Calculated properties

scheelite-type BaMoO<sub>4</sub>; LAK; bulk modulus B 68 GPa; vs lab value: bulk modulus = 56 GPa (scheelite, high-pressure synchrotron powder X-ray diffraction)
Si2ON2 (Cmc21); BLYP; bulk modulus B 142 GPa
TmZn (Pm-3m); DFT-LDA; bulk modulus B 78 GPa; vs lab value: bulk modulus = 70.7 GPa (300 K)
rock-salt EuTe; rVV10; bulk modulus B 37 GPa; vs lab value: bulk modulus = 40 GPa (298 K)
rock-salt PbTe (Fm-3m); PET-MAD, Reuss's bound at 300 K, on a structure that the potential relaxed and DFT didn't; bulk modulus B 36 GPa; vs lab value: bulk modulus = 45.6 GPa (rock salt, 0 K, ultrasonic wave velocity in single crystal)
cubic TlMnCl<sub>3</sub>; LAK; bulk modulus B 41 GPa
NaLiHSiB3O8 (P21/c); PBE0; bulk modulus B 56 GPa
fcc Ir; DFT-LDA; bulk modulus B 408 GPa; vs lab value: bulk modulus = 370 GPa (fcc)
yttrium gallium garnet (Y<sub>3</sub>Ga<sub>5</sub>O<sub>12</sub>); RPBE; bulk modulus B 141 GPa; vs lab value: bulk modulus = 175 GPa (garnet, single crystal, from measured elastic constants, Brillouin scattering)
pyrochlore-type La<sub>2</sub>Zr<sub>2</sub>O<sub>7</sub>; vdW-DF3-opt2; bulk modulus B 165 GPa; vs lab value: bulk modulus = 171 GPa (pyrochlore, 298 K, value for fully dense material, ultrasonic pulse-echo)
ZrGeO4 (I41/a); r²SCAN, Reuss's bound at 300 K; bulk modulus B 217 GPa; vs lab value: bulk modulus = 238 GPa
FeOCl (Pmmn); BEEF-vdW, Reuss's bound, as under hydrostatic pressure; bulk modulus B 25 GPa; vs lab value: bulk modulus = 45 GPa (FeOCl type, 6 K, XRD equation of state)
Pb5Ge3O11 (P3); rVV10; bulk modulus B 42 GPa; vs lab value: bulk modulus = 39.44 GPa (trigonal, single crystal, 298 K, Hill average of single-crystal constants, adiabatic, resonance)
cubic NbN; DFT (r2SCAN); bulk modulus B 326 GPa; vs lab value: bulk modulus = 319 GPa (on a polycrystal)
BIBO (BiB<sub>3</sub>O<sub>6</sub>); r²SCAN+rVV10, Reuss's bound, as under hydrostatic pressure; bulk modulus B 30 GPa; vs lab value: bulk modulus = 38 GPa (high-pressure powder XRD)
cubic AlSb, at the r2SCAN+rVV10 geometry; RPA; bulk modulus B 58 GPa; vs lab value: bulk modulus = 58.2 GPa